{"formula": "W2Mo", "sg": "#164", "xc": "r²SCAN", "remark": "without LO-TO splitting", "highest zone-center phonon [cm-1]": 232}
{"formula": "LaLiGe", "sg": "#186", "xc": "GGA-PBEsol", "remark": "without LO-TO splitting", "highest zone-center phonon [cm-1]": 403}
{"formula": "ordered Hf0.75Zr0.25N", "sg": "#187", "xc": "GGA-PBEsol", "remark": "without LO-TO splitting", "highest zone-center phonon [cm-1]": 659}
{"formula": "WHfSi", "sg": "#107", "xc": "GGA-PBEsol", "remark": "without LO-TO splitting", "highest zone-center phonon [cm-1]": 321}
{"formula": "gallium antimonide-I", "case": "at 1 GPa", "measured": "GaSb (zinc blende, F-43m) at ambient pressure: highest zone-centre phonon 225.6 cm⁻¹ (Raman scattering)", "xc": "GGA-PBEsol", "remark": "without LO-TO splitting", "highest zone-center phonon [cm-1]": 227}
{"formula": "PtCu2Al", "sg": "Fm-3m", "xc": "MACE-MPA-0 (machine-learned potential)", "remark": "without LO-TO splitting", "highest zone-center phonon [cm-1]": 249}
{"formula": "ordered In0.5Al0.5P", "sg": "#156", "xc": "GFN1-xTB (tight binding)", "remark": "without LO-TO splitting", "highest zone-center phonon [cm-1]": 372}
{"formula": "Li2PtCl6", "sg": "#225", "xc": "PET-OMat-S (machine-learned potential)", "remark": "without LO-TO splitting", "highest zone-center phonon [cm-1]": 348}
{"formula": "SrGaSnH", "sg": "#156", "xc": "GGA-PBEsol", "remark": "without LO-TO splitting", "highest zone-center phonon [cm-1]": 1192}
{"formula": "diamond (carbon)", "measured": "highest zone-centre phonon 1332 cm⁻¹ (diamond, single crystal, T2g, Raman)", "xc": "GGA-PBEsol", "remark": "without LO-TO splitting", "highest zone-center phonon [cm-1]": 1306}
{"formula": "MoP", "sg": "P-6m2", "case": "at 6 GPa", "measured": "MoP (P-6m2) at ambient pressure: highest zone-centre phonon 409 cm⁻¹ (single crystal, Raman at room temperature)", "xc": "GGA-PBEsol", "remark": "without LO-TO splitting", "highest zone-center phonon [cm-1]": 430}
{"formula": "NiRuAl2", "sg": "#123", "xc": "PET-OMat-S (machine-learned potential)", "remark": "without LO-TO splitting", "highest zone-center phonon [cm-1]": 379}
{"formula": "ordered Mg0.5Cd0.5S", "sg": "#156", "case": "uniaxially strained by +3% along [0001]", "xc": "GGA-PBEsol", "remark": "without LO-TO splitting", "highest zone-center phonon [cm-1]": 323}
{"formula": "α-Ti", "sg": "P63/mmc", "case": "-3.6% biaxial strain in the (0001) plane", "xc": "PET-OMAD-S (machine-learned potential)", "remark": "without LO-TO splitting", "highest zone-center phonon [cm-1]": 224}
{"formula": "SrHgO2", "sg": "#166", "xc": "GGA-PBEsol", "remark": "without LO-TO splitting", "highest zone-center phonon [cm-1]": 650}
{"formula": "ordered ZnS0.5Te0.5", "sg": "#160", "xc": "PET-OMAD-S (machine-learned potential)", "remark": "without LO-TO splitting", "highest zone-center phonon [cm-1]": 296}
{"formula": "Al3PAs2", "sg": "P3m1", "xc": "PET-OMAD-S (machine-learned potential)", "remark": "without LO-TO splitting", "highest zone-center phonon [cm-1]": 423}
{"formula": "TiNbMoRh", "sg": "F-43m", "xc": "r²SCAN", "remark": "without LO-TO splitting", "highest zone-center phonon [cm-1]": 241}
{"formula": "ordered AlAs0.5P0.5", "sg": "#166", "xc": "GGA-PBE", "remark": "without LO-TO splitting", "highest zone-center phonon [cm-1]": 323}
{"formula": "NbRu2Al", "sg": "Fm-3m", "case": "at 3 GPa", "xc": "PET-OMAD-S (machine-learned potential)", "remark": "without LO-TO splitting", "highest zone-center phonon [cm-1]": 312}
{"formula": "Na3As-type lithium phosphide", "case": "+2% isotropic strain within the (0001) plane", "xc": "PET-OMat-S (machine-learned potential)", "remark": "without LO-TO splitting", "highest zone-center phonon [cm-1]": 477}
{"formula": "NbTi3N4", "sg": "#123", "xc": "PET-MAD-S 1.6 (machine-learned potential)", "remark": "without LO-TO splitting", "highest zone-center phonon [cm-1]": 553}
{"formula": "rock-salt CsF", "sg": "Fm-3m", "measured": "CsF (Fm-3m): highest zone-centre phonon 127 cm⁻¹ (film, far-infrared transmission)", "xc": "LDA", "remark": "without LO-TO splitting", "highest zone-center phonon [cm-1]": 139}
{"formula": "TiSiCN", "sg": "#123", "xc": "LDA", "remark": "without LO-TO splitting", "highest zone-center phonon [cm-1]": 655}
{"formula": "LiCoSe2", "sg": "R-3m", "xc": "PET-OMAD-S (machine-learned potential)", "remark": "without LO-TO splitting", "highest zone-center phonon [cm-1]": 269}
{"formula": "Zr2HfN3", "sg": "#164", "xc": "MACE-MPA-0 (machine-learned potential)", "remark": "without LO-TO splitting", "highest zone-center phonon [cm-1]": 481}
{"formula": "Al2BP3", "sg": "#119", "case": "uniaxially strained by +0.5% along [100]", "xc": "GGA-PBEsol", "remark": "without LO-TO splitting", "highest zone-center phonon [cm-1]": 638}
{"formula": "KLaTe2", "sg": "#166", "xc": "GGA-PBEsol", "remark": "without LO-TO splitting", "highest zone-center phonon [cm-1]": 146}
{"formula": "L12 PdCu3", "xc": "GGA-PBEsol", "remark": "without LO-TO splitting", "highest zone-center phonon [cm-1]": 250}
{"formula": "A15 W3Si", "sg": "#223", "xc": "PET-OMAD-S (machine-learned potential)", "remark": "without LO-TO splitting", "highest zone-center phonon [cm-1]": 323}
{"formula": "rock-salt sodium chloride", "case": "+1.5% isotropic strain within the (001) plane", "measured": "NaCl (Fm-3m): highest zone-centre phonon 164 cm⁻¹ (film, far-infrared transmission)", "xc": "GGA-PBEsol", "remark": "without LO-TO splitting", "highest zone-center phonon [cm-1]": 182}
{"formula": "CoPtNiAl3", "sg": "#99", "xc": "GGA-PBEsol", "remark": "without LO-TO splitting", "highest zone-center phonon [cm-1]": 367}